DFT results

1. PdAgZnAl [F-43m, cubic]: DFT-PBEsol volume per atom 14.6 Å³/atom
2. AgSeO3 [P2_1/m, monoclinic]: DFT-r2SCAN (remark: doubtful) directionally averaged hole effective mass (harmonic mean) 3.268 m_e
3. MgCu2TiS4 [I-4, tetragonal]: DFT-PBEsol volume per atom 19.2 Å³/atom
4. LiSbS2 [Pnma, orthorhombic], at 3 GPa: evGW@r2SCAN optical absorption threshold at 10 per micron 3.179 eV, reflectance at 589 nm 24.39 %, refractive index at 589 nm 2.951, imaginary refractive index (589 nm) 0.000, refractive index at 193 nm 1.897, imaginary refractive index (193 nm) 2.369
5. WRu4Ag3 [I4/mmm, tetragonal]: PET-OMat-S (machine-learned potential) enthalpy of formation 0.50 eV/atom
6. TiMo3 [Fm-3m, cubic], +3% biaxial strain in the (111) plane, other dimensions held: BEEF-vdW DOS within ~0.2 eV of EF 0.899 states/eV per atom, average Fermi velocity 5.076 10⁵ m/s, strain energy 36.89 meV per atom, direction-averaged in-plane stress σip (positive for tension) 12.18 GPa
7. InGa2Al3As6 [P3m1], +1.6% uniaxial strain along [11-20]: DFT-r2SCAN theoretical Eg^dir 0.857 eV
8. C6H18I2N2Pd [C2/m]: r2SCAN+rVV10 (remark: doubtful) average I-site bond length (3 nearest neighbors) 2.725 Å
9. CH3N3O2Se [P-1, triclinic], at 2 GPa: r2SCAN+D3(BJ) longest N bond length in the first coordination shell 1.229 Å, volume change -9.045 %
10. C40 chromium disilicide [P6_222, hexagonal], +1% uniaxial strain along [11-20]: SCAN+rVV10 strain energy 1.380 meV per atom, uniaxial stress σ (positive in tension) 3.874 GPa
11. BaSr3Pt4Te4 [C2/m, monoclinic]: MACE-MPA-0 (machine-learned potential) enthalpy of formation -1.08 eV/atom
12. Sb10Te3 [R-3m, rhombohedral]: rev-vdW-DF2 volume per atom 31.7 Å³/atom; vs lab value: volume 30.84 Å³/atom (293 K, diffraction)